{"compound": "trigonal Nb2MnBa3O9", "space_group": "#164", "method": "r2SCAN+rVV10", "largest local spin magnetic moment μ_spin [Bohr magnetons]": 4.322, "experimental value": "ordered moment = 4.91 μB (for Mn, 1.5 K, neutron powder diffraction)"}
{"compound": "orthorhombic Ga2AuPt", "space_group": "#26", "system": "(010) surface plane, 12.7 Å film", "method": "DFT-r2SCAN", "E_surf [J/m2]": 1.29}
{"compound": "Sn2AsTe", "space_group": "P-3m1", "system": "neutral Sn vacancy (next to 6 As), 36-atom cell", "method": "optB88-vdW", "density of electronic states g(E) within roughly 0.4 eV on either side of the Fermi level [states/eV per atom]": 0.459}
{"compound": "tetragonal GeSc2Te4", "space_group": "#119", "system": "(100) surface plane, 5.8 Å film", "method": "DFT-r2SCAN", "ionization energy [eV]": 5.08}
{"compound": "tetragonal CdAg2O4", "space_group": "#88", "method": "MACE-MPA-0 (machine-learned potential)", "stiffness matrix element C44 [GPa]": 31.05, "polycrystalline Poisson's ratio ν (Hill average)": 0.332, "longitudinal wave speed cL in a polycrystal [km s⁻¹]": 4.426, "polycrystalline shear wave velocity [km s⁻¹]": 2.219, "elastic Debye temperature θD [K]": 315.3}
{"compound": "LaAuO3", "space_group": "P21/m", "system": "(100) surface, 15.3 Å film", "method": "BEEF-vdW", "EA [eV]": 2.79}
{"compound": "monoclinic NiLa2GeO6", "space_group": "#12", "system": "neutral Ni_La, 30-atom cell, from the pure elements", "method": "DFT-PBEsol", "remark": "not the ground state", "formation energy [eV]": 8.23}
{"compound": "tetragonal Ag2SrTe2", "space_group": "#139", "method": "HISS", "theoretical band gap [eV]": 1.53}